Calculated properties

Formula & Symmetry & System & Method & Volume [Å³ per atom] & observed \\
\hline
TiRuIrAl & P4mm & under an applied pressure of 3 GPa & PET-OMat-S+D3(BJ) (machine-learned potential) & 13.6 & - \\
CdCoO2 & Pbam & - & PBE+U & 13.2 & - \\
InAl5N6 & P3m1 & - & MACE-MPA-0 (machine-learned potential) & 11.5 & - \\
CdZn7S6Te2 & P3m1 & +1.5% equibiaxial strain in (11-20) & PBEsol & 22.4 & - \\
lutetium niobate & P-4m2 & - & r2SCAN+D3(BJ)-ATM & 11.1 & - \\
cubic PbTiO3 & Pm-3m & - & SCAN & 12.2 & PbTiO3 (P4mm): volume 12.63 Å³/atom (diffraction) \\
α-Sn & Fd-3m & - & GFN1-xTB (tight binding) & 34.4 & volume 34.19 Å³/atom (diffraction) \\
TiNiSi4 & R-3m & - & MACE-MPA-0 (machine-learned potential) & 14.8 & - \\
NaGdTi2O6 & I-42m & - & SevenNet-0 (machine-learned potential) & 11.4 & - \\
silver metagermanate & Pmmn & - & PBEsol & 13.5 & - \\
W3Ag & Cmmm & - & CHGNet 0.3.0 (machine-learned potential) & 16.5 & - \\
Ba3CdV2O9 & P-3m1 & - & SevenNet-0 (machine-learned potential) & 14.0 & - \\
Co3NiC2 & Pm & -1.2% equibiaxial strain in (001) & SevenNet-0 (machine-learned potential) & 9.2 & - \\
A15 niobium-germanium & - & - & LDA & 16.2 & volume 17.25 Å³/atom (diffraction) \\
ordered Si0.5Ge0.5 & P-6m2 & -1.6% strain applied along the [11-20] axis & Tersoff (force field) & 21.1 & - \\
ordered Ge0.5Si0.5O2 & Cmmm & +1% equibiaxial strain in (001) & PBEsol & 8.7 & - \\